monoclinic scandium oxyfluoride; r²SCAN; volume: 11 Å³ per atom [expt.: volume 11.46 Å³/atom (diffraction)]